First-principles data

When Al (Fm-3m) is measured, the volume is 16.60 Å³/atom (diffraction). Within GGA-PBE, hcp Al [P63/mmc] (started as hcp) is found to have a volume per atom of 16.7 Å³/atom.
Within optB88-vdW, SiSe2 [#136] is found to have an average DOS within approximately ±0.2 eV of the Fermi level of 0.181 states/eV per atom.
Within GGA-PBE, Nowotny–Juza MgLiAs is found to have a lowest ω_opt(Γ) (< 0 if imaginary) of 240.1 1/cm, an average electronic part of the relative permittivity of 7.935, an orientationally averaged refractive index in the long-wavelength limit of 2.817 and a birefringence n_∥ − n_⊥ relative to the optic axis of 0.000.
KBa4Bi3O [I4/mcm] (on the lattice of KBa4Sb3O) was studied in GGA-PBE, where its elastic constant C33 equals 48.27 GPa, its elastic constant C44 equals 19.12 GPa, its Poisson's ratio (Hill) equals 0.249, its polycrystalline longitudinal elastic wave velocity v_l equals 2.906 km s⁻¹, its transverse sound velocity v_t of the polycrystalline aggregate equals 1.680 km s⁻¹ and its Debye temperature from elastic constants equals 166.5 K.
SnSi4C5 [#160] (uniaxial strain ∥ [0001]: +1.6%, transverse dimensions constant) was studied in MACE-MPA-0 (machine-learned potential), where its E(ε) − E(0) equals 3.901 meV atom⁻¹ and its axial stress under uniaxial loading (tensile positive) equals 6.601 GPa.
Within WC, SnGe3 [#115] is found to have an average DOS within approximately ±0.2 eV of the Fermi level of 0.057 states/eV per atom.
WNb3TiC5 [#160] was studied in GGA-PBEsol, where its formation energy per atom equals -0.55 eV per atom.
Within GGA-PBEsol, W5Nb2 [#12] is found to have a smallest first-neighbour distance of niobium of 2.751 Å and a longest Nb–neighbour distance in the first coordination sphere of 2.775 Å.